formula	symmetry	case	method	remark	result	measured
WMoO6	Pmm2	+0.75% uniaxial strain along [001]	LDA	-	total energy per atom referenced to zero strain 0.572 meV per atom; σ (uniaxial, tension positive) 1.702 GPa	-
vanadium osmium germanide V6OsGe	Pm-3, cubic	[110] axis strained uniaxially by +3%	MACE-MPA-0 (machine-learned potential)	-	atomic volume 13.5 Å3/atom	-
HfNbO4	P-4m2	-	SevenNet-0 (machine-learned potential)	-	C44 15.65 GPa; Poisson's ratio (Hill) 0.373	-
C	Fd-3m, cubic	-1.5% (111) biaxial strain	PBE	without LO-TO splitting	ω_max(Γ) 1342 1/cm	unstrained C (diamond, Fd-3m): highest zone-centre phonon = 1333 cm⁻¹ (single crystal, confocal micro-Raman)
tantalum selenide Ta2Se5	Pmmn, orthorhombic	-	PBEsol	doubtful	ε(0) 17.4	-
MnP-type CrP	Pnma, orthorhombic	-	PBEsol	-	mean density of states in a window of roughly ±0.2 eV centred on E_F 0.817 states/eV per atom; Hill shear modulus 149.8 GPa; modulus of elasticity (Hill average) 366.7 GPa	-
chromium tin oxide Cr3SnO8	C2/m, monoclinic	at 9 GPa	PBEsol	-	maximum first-shell Sn–neighbour separation r_max 2.039 Å; volume strain ε_V -3.602 %	-
MoReS2Se2	P-6m2, hexagonal	-0.5% (0001) biaxial strain	r²SCAN+D3(BJ)	-	theoretical energy band gap 0.00 eV	-
CdS	P63mc	on the lattice of CdSe	PBEsol	-	mean nearest-neighbour distance 2.632 Å; average of the 4 shortest interatomic distances from the S site 2.635 Å	-
GeBiSbTe4	-	sheet, uniaxial strain of +1.5% parallel to the shortest primitive vector	LDA	doubtful: the gap is so narrow that the bands may be inverted	reciprocal of the direction-averaged inverse hole effective mass 0.462 m₀	-
Ta2NbGe3Si3	C2, monoclinic	+1.5% strain along the [100] axis, no transverse cell relaxation	PET-OMat-S (machine-learned potential)	-	total energy per atom referenced to zero strain 3.074 meV per atom; σ (uniaxial, tension positive) 4.120 GPa	-
ordered GaTe0.5Se0.5	R3m, rhombohedral	-2.25% (0001) biaxial strain	r²SCAN+D3(BJ)	-	total energy per atom referenced to zero strain 9.850 meV per atom; mean in-plane stress σ_∥ (positive = tensile) -2.627 GPa	-
3R-MoS2	R3m, rhombohedral	-	r²SCAN+rVV10	doubtful	effective mass of electrons 0.66 m₀	MoS2 (P63/mmc): electron mass = 0.85 m_e (approximate, electron-doped surface layer, density of order 1e13 cm-2, ARPES)
VHfSSe3	P3m1, trigonal	[11-20] axis strained uniaxially by +2%	LDA	-	magnetization M 0.16 Bohr magnetons per atom	-
sodium bismuth chromium oxide Na3BiCr2O6	C2/m, monoclinic	-	PBE+U	-	maximum local spin moment 2.970 μB	-
platinum tin selenide PtSnSe4	P-3m1, trigonal	-	PBE+D3(BJ)	-	mean density of states in a window of roughly ±0.2 eV centred on E_F 0.177 states/eV per atom; directionally averaged bare plasma frequency 1.617 eV; basal-plane Drude plasma energy ħω_p 1.563 eV; directionally averaged resistivity–mean free path product 84.70 10⁻¹⁶ Ω m²; basal-plane resistivity scaling figure of merit (ρ_0λ) 92.95 10⁻¹⁶ Ω m²; product of resistivity and electron mean free path along the c direction 71.92 10⁻¹⁶ Ω m²	-
lithium tin carbide Li3SnC2	Imm2, orthorhombic	-	vdW-DF-C09	-	theoretical smallest direct gap 0.666 eV	-
ordered Ge0.5Si0.5O2	Cmmm, orthorhombic	+1.5% (001) biaxial strain	PET-OMat-S+D3(BJ) (machine-learned potential)	-	total energy per atom referenced to zero strain 4.827 meV per atom; mean in-plane stress σ_∥ (positive = tensile) 5.659 GPa	-
TaMo7	C2/m	at 4 GPa	PET-OMAD-S (machine-learned potential)	-	atomic volume 15.3 Å3/atom	-
Tl2LiInCl6	P-3m1	-1% uniaxial strain along [0001]	PBE	-	total energy per atom referenced to zero strain 0.338 meV per atom; σ (uniaxial, tension positive) -0.259 GPa	-
Zn6SSe5	P3m1, trigonal	-	PBE	-	reciprocal of the direction-averaged inverse hole effective mass 0.288 m₀	-
HgZn3S3Te	Cm, monoclinic	-	LDA	-	theoretical energy band gap 0.00 eV	-
AlB5P6	Cm, monoclinic	[100] axis strained uniaxially by +0.8%	HSE06@PBE	-	theoretical energy band gap 1.78 eV	-
Cs2Pb2Cl3IBr2	Pmm2, orthorhombic	+2% (001) biaxial strain	PBE	-	reciprocal of the direction-averaged inverse hole effective mass 0.177 m₀	-
chromium niobium nitride CrNbN2	R-3m, rhombohedral	-	MACE-MPA-0 (machine-learned potential)	-	C44 141.9 GPa; Poisson's ratio (Hill) 0.364; v_L (polycrystal) 7.219 km s⁻¹; transverse sound velocity v_t of the polycrystalline aggregate 3.334 km s⁻¹; Debye temperature from elastic constants 524.4 K	-
Al7P3As2Sb2	R3m, rhombohedral	-	PBEsol	-	formation energy -0.34 eV atom⁻¹	-
ordered Ga0.5Al0.5P	P3m1, trigonal	at 1.5 GPa	PBE+D3(BJ)	without LO-TO splitting	ω_max(Γ) 455 1/cm	-
hafnium zirconium titanium oxide Hf2ZrTiO8	Pmm2, orthorhombic	-	PBEsol	-	effective mass of electrons 1.21 m₀	-
ordered Sn0.25Si0.75O2	Pmmm, orthorhombic	+1% (001) biaxial strain	rigid-ion Morse (force field)	-	total energy per atom referenced to zero strain 3.853 meV per atom; mean in-plane stress σ_∥ (positive = tensile) 6.568 GPa	-
WCrO6	P21	+3.6% shear strain between [001] and [100]	PBE	-	theoretical smallest direct gap 1.259 eV	-
SnV2CGe2	I-4m2, tetragonal	-	r²SCAN+rVV10	-	mean density of states in a window of roughly ±0.2 eV centred on E_F 0.605 states/eV per atom	-
strontium hafnium oxide SrHfO3	Imma, orthorhombic	-	PBEsol	-	lowest q = 0 optical phonon frequency ν_opt (minus sign if imaginary) 72.39 1/cm; direction-averaged optical dielectric constant 4.435; n_avg (long-wavelength limit, mean over directions) 2.106	-